Calculated properties

| crystal | symmetry | system | method | remark | result | measured |
|---|---|---|---|---|---|---|
| chalcopyrite ZnSnSb₂ | - | -1% uniaxial strain parallel to [110] | SOGGA | - | cell volume per atom 30.6 Å^3/atom | - |
| wurtzite CdS | No. 186 | -0.75% uniaxial strain parallel to [11̄00] | DFT-HSE06 | without LO-TO splitting | maximum zone-center phonon frequency (no LO-TO splitting) 297 cm-1 | CdS (F-43m): highest zone-centre phonon 246 cm⁻¹ (film, 4.1 nm, 100 K, in situ resonant Raman) |
| tetragonal RuPt₃ | No. 139 | - | PET-MAD-S 1.6 (machine-learned potential) | - | cell volume per atom 14.8 Å^3/atom | - |
| chalcopyrite ZnGeN₂ | - | - | PBE0 | - | calculated bandgap 3.67 eV | ZnGeN2 (Pna21): band gap 3.4 eV (vapor-liquid-solid grown, photoluminescence) |
| monoclinic Cu₂CdGeTe₂Se₂ | No. 5 | - | PET-OMAD-S (machine-learned potential) | - | frequency of the lowest Γ-point optical mode (negative values denote imaginary frequencies) 41.03 cm-1 | - |
| ZnHfO3 | R-3 | - | DFT-PBEsol | - | cell volume per atom 11.4 Å^3/atom | - |
| rhombohedral BSiPN₄ | No. 146 | under biaxial strain of +3% in the (101̄0) plane | DFT-HSE06 | - | calculated min. direct gap 5.808 eV | - |
| IrPSe | P213 | - | vdW-DF2 | - | bulk modulus B_0 131 GPa | - |
| rhombohedral HfZrN₂ | No. 166 | - | DFT-HSE06 | - | density of states within about 0.2 eV of the Fermi energy 0.282 states/eV per atom; Fermi velocity averaged over the Fermi surface 9.122 10⁵ m/s | - |
| cubic IrAsSe | No. 198 | - | DFT-HSE06 | - | calculated bandgap 2.18 eV | - |
| tetragonal TiCuAl₂ | No. 123 | - | RPA@r²SCAN | - | ΔH_f -0.38 eV/atom | - |
| tetragonal MgCd₄S₅ | No. 119 | - | PET-OMAD-S (machine-learned potential) | - | elastic constant C44 24.98 GPa; Poisson's ratio (Voigt–Reuss–Hill average) 0.370; longitudinal wave speed c_L in a polycrystal 4.327 km/s; polycrystalline transverse sound velocity 1.964 km/s; Debye characteristic temperature from elastic data 227.6 K | - |